DFT results

BaSrTi2O6 (space group P4mm), +1.5% biaxial strain in the (001) plane
functional: CHGNet 0.3.0 (machine-learned potential)
energy relative to the unstrained cell: 4.404 meV/atom
mean in-plane stress, positive in tension: 3.590 GPa

rock-salt gallium monoarsenide
functional: PBE
volume: 19.7 Å³ per atom
measured: GaAs (F-43m): volume = 22.59 Å³/atom (diffraction)

lithium metaborate (LiBO2) (space group I-42d), -1.5% uniaxial strain along [001]
functional: PBEsol
energy relative to the unstrained cell: 0.737 meV/atom
uniaxial stress, positive in tension: -2.013 GPa

matlockite-type SrFCl, -1.5% uniaxial strain along [100]
functional: r²SCAN
mean electron mass: 0.54 electron masses

ordered In0.25Ga0.375Sc0.375N (space group Pm)
functional: r²SCAN
hole mass (harmonic mean over directions): 0.827 m_e

indium(II) telluride (InTe) (space group C2/m)
functional: PET-OMat-S+D3(BJ) (machine-learned potential)
lowest optical phonon at the zone centre (negative if imaginary): 44.21 cm⁻¹

gallium monosulfide (GaS), isolated sheet, +1.6% uniaxial strain along a shortest lattice vector
functional: SevenNet-l3i5+D3(BJ) (machine-learned potential)
energy relative to the unstrained cell: 1.253 meV/atom
uniaxial stress, positive in tension: 0.892 N/m

SrPbSn2O6 (space group Pmm2)
functional: PBEsol
energy of formation: -1.93 eV per atom

LiAgIn2Te4 (space group I-4)
functional: PET-OMAD-S (machine-learned potential)
shear modulus (Hill average): 14.17 GPa
Young's modulus (Hill average): 37.18 GPa
elastic constant C11: 44.74 GPa
elastic constant C12: 26.39 GPa
elastic constant C13: 26.99 GPa
elastic constant C33: 46.61 GPa

PtPdCo2 (space group Pmmm)
functional: EAM (force field)
lowest optical phonon at the zone centre (negative if imaginary): 87.43 cm⁻¹

ordered In0.5Ga0.5N (space group P-4m2)
functional: PBEsol
density: 6.627 g/cm³
mean distance to the nearest neighbour: 2.014 Å
lattice constant a: 3.336 Å
lattice constant c: 4.784 Å
mean distance from the N site to its 4 nearest neighbours: 2.056 Å

MgCoO2 (space group Pmn21)
functional: MACE-MPA-0 (machine-learned potential)
remark: not the ground state
shear modulus (Hill average): 40.01 GPa
Young's modulus (Hill average): 106.9 GPa
highest zone-centre vibration of the computed cell: 547.1 cm⁻¹

wurtzite aluminium nitride (space group P63mc), on the lattice of GaN
functional: revPBE+D3(BJ)
calculated smallest direct gap: 3.649 eV
measured: unstrained AlN (P63mc): band gap = 6.02 eV (298 K, direct)

hexagonal cupric selenide, +2% uniaxial strain along [0001]
functional: PBE+D4
density of states within about 0.4 eV of the Fermi level: 0.329 states/eV per atom

ordered Hf0.5Zr0.5O2 (space group Pc), -0.8% biaxial strain in the (001) plane
functional: PBEsol
volume: 11.0 Å³ per atom

double perovskite strontium magnesium tungstate (space group I4/m), at 20 GPa
functional: mBJ
calculated smallest direct gap: 4.314 eV
measured: Sr2MgWO6 (I4/m) at ambient pressure: band gap = 3.6 eV (powder, diffuse reflectance)

CoNiGe2 (space group Pmn21), +4.5% shear strain between [001] and [010]
functional: r²SCAN
mean distance to the nearest neighbour: 2.315 Å
shortest distance from Co to its first shell of neighbours: 2.293 Å
longest distance from Co to its first shell of neighbours: 2.907 Å

Zn4ZrP2Bi2 (space group P4/mmm)
functional: PBEsol
density of states within about 0.2 eV of the Fermi level: 0.278 states/eV per atom

nickel monosilicide (NiSi) (space group P63/mmc), started as NiAs type
functional: PBE
volume: 12.9 Å³ per atom
measured: NiSi (Pnma): volume = 12.09 Å³/atom (diffraction)

wurtzite beryllium telluride, -2.4% biaxial strain in the (0001) plane
functional: PBE
remark: without LO-TO splitting
top optical phonon: 508 cm⁻¹
measured: BeTe (F-43m): highest zone-centre phonon = 461 cm⁻¹ (film, Raman scattering)

Ag2CdVF8 (space group I-4)
functional: PBE+U
energy of formation: -2.21 eV per atom

w-boron nitride (space group P63mc), +1.5% biaxial strain in the (0001) plane, other dimensions held
functional: PBE
remark: without LO-TO splitting
top optical phonon: 1091 cm⁻¹
measured: unstrained BN (hexagonal, AA' stacking, P63/mmc): highest zone-centre phonon = 1366 cm⁻¹ (Raman spectroscopy)

Sr2TiSnO6 (space group P4/mmm)
functional: r²SCAN
calculated band gap: 2.25 eV

full-Heusler AlTaFe2
functional: r²SCAN
shear modulus (Hill average): 161.2 GPa
Young's modulus (Hill average): 395.1 GPa
elastic constant C11: 452.1 GPa
elastic constant C12: 133.7 GPa
elastic constant C44: 162.6 GPa

ordered K0.5Cs0.5Cl0.5I0.5 (space group P4/mmm), at 2 GPa
functional: PBEsol
volume: 40.1 Å³ per atom

Ta2Ag (space group P-3m1)
functional: MACE-MPA-0 (machine-learned potential)
volume: 17.9 Å³ per atom

GaHfTaO6 (space group P42nm), at 7.5 GPa
functional: TPSS
mean electron mass: 0.80 electron masses

L21 Ru2MnSn
functional: r²SCAN
remark: not the ground state
bulk modulus: 203 GPa

ordered Al0.25In0.75N (space group Cm), -0.75% biaxial strain in the (010) plane
functional: GFN1-xTB (tight binding)
volume: 15.9 Å³ per atom

Y3TaO7 (space group Cmmm)
functional: PBE
lattice constant a: 7.413 Å
lattice constant b: 10.61 Å
lattice constant c: 3.832 Å
density: 6.165 g/cm³
mean distance to the nearest neighbour: 2.105 Å

YAu3 (space group Pm-3m)
functional: PET-OMat-S (machine-learned potential)
volume: 20.7 Å³ per atom

indium metal (In) (space group Pm-3m)
functional: PW91
remark: doubtful
mean Fermi velocity: 12.86 10⁵ m/s